Calculated properties

Formula, Symmetry, System, experimental value, Theory, Heat of formation [eV atom⁻¹]
karrooite (magnesium dititanate), -, -, "formation enthalpy -2508 kJ/mol (powder, 298 K, quoted from thermochemical tables)", HSE06+D3, -3.16
scheelite-type barium molybdate(VI), -, -, formation enthalpy -370 kcal/mol (298 K), revPBE, -2.47
Ba3P3O10Cl, Pca21, -, -, r2SCANh, -2.98
Heusler Rh2MnSn, Fm-3m, -, -, PBE, -0.41
trititanic acid, C2/m, -, -, SCAN, -2.72
YGG, Ia-3d, -, -, r2SCAN+D4, -2.87
cubic thallium sesquioxide, -, -, formation enthalpy -390 kJ/mol (298 K), r2SCANh, -0.75
A15 GaMo3, -, on the r2SCAN structure, "formation enthalpy -66.4 kJ/mol, or -0.172 eV/atom (powder, high-temperature direct synthesis calorimetry)", RPA, -0.19
cubic lithium iodide, -, -, "formation enthalpy -270.3 kJ/mol (cubic, 298 K)", vdW-DF-cx, -1.25
L12 Rh3Nb, -, -, -, B3LYP, -0.70
tongbaite (trichromium dicarbide), -, -, "formation enthalpy -0.182 eV/atom (orthorhombic, 298 K)", optB86b-vdW, -0.19
monoclinic gallia, -, -, formation enthalpy -1080 kJ/mol (298 K), rVV10, -1.96
bismuth orthotantalate, Pnna, -, -, r2SCAN+rVV10, -2.48
Hf3Si2, P4/mbm, -, -, HSE06+D3, -0.97
η-Sn4Au, Ccce, -, "Sn4Au (η, PtSn4 type, Aea2): formation enthalpy -39.5 kJ/mol, or -0.0819 eV/atom", revPBE+D3, -0.07
alpha-Bi2O2(SeO3), Aem2, -, "formation enthalpy -959.49 kJ/mol, or -1.2431 eV/atom (298.15 K, determinations scatter widely, none recommended, calorimetry)", HSE06+D3, -1.12
NbBr5, P-1, -, NbBr5 (monoclinic): formation enthalpy -556 kJ/mol (298 K), PBE, -0.90
YNi2B2C, I4/mmm, -, -, revTPSS, -0.54
AlNbNi2, Fm-3m, -, -, r2SCAN, -0.45
Sr-åkermanite (Sr2MgSi2O7), P-421m, -, formation enthalpy -921.74 kcal/mol (298 K), rev-vdW-DF2, -3.14
B2 AuY, Pm-3m, -, -, PBE+D3, -0.87
B1 table salt, -, -, formation enthalpy -411.15 kJ/mol (298.15 K), RPBE, -1.79
chalcopyrite cadmium tin diarsenide, I-42d, -, formation enthalpy -60.7 kJ/mol, AM05, -0.11
PrRu4P12, Im-3, -, -, vdW-DF-cx, -0.72
CuLa3GeSe7, P63, -, -, PBE, -1.42
Lu5Ge3, P63/mcm, -, formation enthalpy -744.8 kJ/mol (298.15 K), r2SCAN, -0.87
Hg3Tl2Te4, C2/c, -, -, r2SCAN, -0.26
rock-salt magnesium sulphide, -, -, formation enthalpy -346 kJ/mol (298.15 K), rev-vdW-DF2, -1.56
cerium tetraboride, P4/mbm, -, -, PBE0, -0.55
Mn2Nb, P63/mmc, -, "formation enthalpy -45.04 kJ/mol (C14 Laves, MgZn2-type, 298 K, drop isoperibolic calorimetry in Ni bath)", r2SCAN, -0.06
Heusler SnHfRu2, Fm-3m, -, -, B3LYP, -0.76
wurtzite zinc(II) oxide, -, -, "formation enthalpy -1.803 eV/atom (powder, 298 K, inactive, BET 0.5 m2/g)", optB86b-vdW, -1.56